First-principles data

DFT-r2SCAN gives tetragonal In$_{2}$CdGeAs$_{4}$ (I$\bar{4}$2m, No. 121) (remark: doubtful: so small a gap may close between the k-points) a calculated band-gap energy of 0.09 eV.
DD-r²SCANH predicts that trigonal InLiCs$_{2}$F$_{6}$ (P$\bar{3}$m1, No. 164) has a calculated band-gap energy of 11.22 eV.
DFT-HSE06 predicts that anatase TiO2 (I41/amd) (+1% uniaxial strain along [110]) has a calculated band-gap energy of 3.60 eV. When unstrained TiO2 (anatase, I41/amd) is measured, the band gap is 3.15 eV.
DFT-PBEsol predicts that monoclinic GaBiO$_{3}$ (Cm, No. 8) has a calculated band-gap energy of 2.01 eV.
DD-r²SCANH predicts that Rb2SeCl4IBr (I4mm) (+2.25% shear strain between [100] and [001]) has a calculated band-gap energy of 3.11 eV.
SCAN0 predicts that triclinic In$_{2}$ZnS$_{2}$Se$_{2}$ (P1, No. 1) (external pressure of 2 GPa) has a calculated band-gap energy of 3.12 eV.
BEEF-vdW gives orthorhombic Zr$_{3}$NbC$_{2}$N$_{2}$ (Cmmm, No. 65) (constrained to the HfZr$_{3}$C$_{2}$N$_{2}$ lattice) a calculated band-gap energy of 0.00 eV.
HISS predicts that CaC2-II (C2/c) has a calculated band-gap energy of 3.80 eV.
LC-ωPBE gives Fr5CuO2Po (P4/mmm) a calculated band-gap energy of 6.04 eV.
DFT-r2SCAN predicts that Ta6Ge2P (P-62m) has a calculated band-gap energy of 0.00 eV.
r²SCAN0 predicts that Ga2AlTe3 (C2/m) (-2.4% uniaxial strain along [010]) has a calculated band-gap energy of 2.84 eV.
DFT-HSE06 gives Al3BP3Sb (Amm2) a calculated band-gap energy of 1.39 eV.
DFT-HSE06 gives Ba2Cu3AgO4 (C2/m) (+2% uniaxial strain along [010], other dimensions held) a calculated band-gap energy of 2.82 eV.
HISS gives tetragonal ordered In$_{0.8}$Al$_{0.2}$Sb (I$\bar{4}$m2, No. 119) (+2.25% shear deformation between [110] and [001]) a calculated band-gap energy of 1.00 eV.
DFT-PBEsol predicts that tetragonal Bi$_{3}$GaHf$_{2}$ (P$\bar{4}$m2, No. 115) (-4.5% (001) biaxial strain, out-of-plane dimension fixed) has a calculated band-gap energy of 0.00 eV.
MS0 gives monoclinic Cd$_{4}$ZnBeTe$_{6}$ (Cm, No. 8) a calculated band-gap energy of 1.42 eV.
DFT-HSE06 predicts that monoclinic AlWO$_{4}$ (C2/m, No. 12) has a calculated band-gap energy of 2.34 eV.
r²SCAN0 predicts that tetragonal BiAlCa$_{2}$O$_{6}$ (I4/m, No. 87) has a calculated band-gap energy of 4.21 eV.
DFT-PBEsol gives monoclinic K$_{2}$TeO$_{3}$ (Cc, No. 9) a calculated band-gap energy of 3.26 eV.
DFT-HSE06 gives cubic Rh$_{2}$Zr (Fd$\bar{3}$m, No. 227) (constrained to the ZrCo$_{2}$ lattice) a calculated band-gap energy of 0.00 eV.
PBEsol0 predicts that chalcopyrite CdGeAs$_{2}$ has a calculated band-gap energy of 1.18 eV. Measurements on it find a band gap of 0.57 eV.
DFT-HSE06 gives tetragonal TiHfCN (I4$_{1}$md, No. 109) (constrained to the HfZrCN lattice) a calculated band-gap energy of 0.00 eV.
WC gives t-ZrO$_{2}$ (+3% shear deformation between [100] and [001]) a calculated band-gap energy of 4.01 eV. Experimentally, unstrained ZrO2 (tetragonal, P42/nmc) has a band gap of 5.8 eV.
PBEsol+D3 gives rhombohedral AlInSe$_{3}$ (R3c, No. 161) (constrained to the InAlS$_{3}$ lattice) a calculated band-gap energy of 1.21 eV.
DFT-r2SCAN predicts that SrLiNaBr4 (No. 8) (at a pressure of 3 GPa) has a calculated band-gap energy of 4.91 eV.
DFT-r2SCAN gives AgZn3InS5 (P1) (at 3 GPa) a calculated band-gap energy of 1.86 eV.
DFT-HSE06 predicts that tetragonal ordered Hg$_{0.2}$Cd$_{0.8}$Se (I$\bar{4}$, No. 82) has a calculated band-gap energy of 1.13 eV.
B1WC gives zinc-blende CdSe (F$\bar{4}$3m, No. 216) a calculated band-gap energy of 1.39 eV. Experiment gives it a band gap of 1.7 eV (zincblende, 300 K).
evGW@r²SCAN predicts that trigonal Ba$_{2}$H$_{3}$Br (P$\bar{3}$m1, No. 164) (+4.5% shear deformation between [11$\bar{2}$0] and [1$\bar{1}$00]) has a calculated band-gap energy of 4.59 eV.
HSE12 predicts that B2 RhAl (Pm-3m) has a calculated band-gap energy of 0.00 eV.
DFT-PBEsol predicts that Cd2SnO4 (Pbam) (+2.25% uniaxial strain along [001], other dimensions held) has a calculated band-gap energy of 0.40 eV.
DD-RSH-CAM gives 4H-SnS2 (P63mc) (+1.5% biaxial strain in the (0001) plane) a calculated band-gap energy of 2.25 eV. In experiments on unstrained SnS2 (4-layer polytype, P63mc), the band gap is 2.22 eV (optical absorption).